PBEsol gives Pb3STe2 (space group Immm) a calculated band gap E<sub>g</sub> of 0.36 eV.
DD-r²SCANH gives monoclinic C<sub>6</sub>H<sub>9</sub>N<sub>3</sub>S<sub>2</sub> (space group P2<sub>1</sub>, monoclinic) (+3% (001) biaxial strain, out-of-plane dimension fixed) a calculated band gap E<sub>g</sub> of 4.33 eV.
GW (G0W0@HSE06) predicts that NaScS2 (space group R-3m) has a calculated band gap E<sub>g</sub> of 3.62 eV.
PBEsol gives La3Pd4Cd4 (space group Immm) a calculated band gap E<sub>g</sub> of 0.00 eV.
HSE06 gives monoclinic Hf<sub>3</sub>ZrNi<sub>4</sub>Ga<sub>2</sub>Sb<sub>2</sub> (space group C2, monoclinic) a calculated band gap E<sub>g</sub> of 0.64 eV.
LDA predicts that orthorhombic CrFeIr<sub>2</sub> (space group Pmmm, orthorhombic) has a calculated band gap E<sub>g</sub> of 0.00 eV.
HSE06 predicts that pyrolusite (manganese dioxide) (+1.5% equibiaxial strain in (001)) has a calculated band gap E<sub>g</sub> of 1.64 eV. When unstrained MnO2 (P42/mnm) is measured, the band gap is 0.26 eV (powder).
PBEsol predicts that orthorhombic bismuth selenide (space group Pnma, orthorhombic) (+0.75% uniaxial strain parallel to [010]) has a calculated band gap E<sub>g</sub> of 0.86 eV. When unstrained Bi2Se3 (tetradymite type, R-3m) is measured, the band gap is 0.28 eV.
r2SCAN gives La2Sc4As2S (space group Cm) (-2.4% biaxial strain in the (001) plane, other dimensions held) a calculated band gap E<sub>g</sub> of 0.00 eV.
HSE06 predicts that monoclinic Sr<sub>2</sub>ZrTiO<sub>6</sub> (space group P2<sub>1</sub>/c, monoclinic) (cell parameters taken from Sr<sub>2</sub>ZrSnO<sub>6</sub>) has a calculated band gap E<sub>g</sub> of 4.02 eV.
PBEsol predicts that rhombohedral Mn<sub>3</sub>GaVSe<sub>8</sub> (space group R3m, rhombohedral) (-1% equibiaxial strain in (0001)) (remark: doubtful) has a calculated band gap E<sub>g</sub> of 0.00 eV.
HSE06 predicts that rhombohedral Ni<sub>2</sub>CrTaO<sub>6</sub> (space group R3, rhombohedral) has a calculated band gap E<sub>g</sub> of 3.96 eV.
HSE06 gives monoclinic Ba<sub>2</sub>BiTaO<sub>6</sub> a calculated band gap E<sub>g</sub> of 3.53 eV. Experimentally, Ba2BiTaO6 (R-3) has a band gap of 3.2 eV (film, 40 nm, optical absorption).
GW (G0W0@PBE) predicts that hexagonal boron nitride (-3.6% uniaxial strain parallel to [1-100]) has a calculated band gap E<sub>g</sub> of 5.19 eV. Experiment gives unstrained BN (hexagonal, P63/mmc) a band gap of 6.4 eV (approximate).
r2SCAN predicts that orthorhombic BeHgCdS<sub>3</sub> (space group Imm2, orthorhombic) has a calculated band gap E<sub>g</sub> of 1.33 eV.
HSE12s predicts that rhombohedral Pb<sub>3</sub>CdS<sub>2</sub>Se<sub>2</sub> (space group R3m, rhombohedral) has a calculated band gap E<sub>g</sub> of 0.98 eV.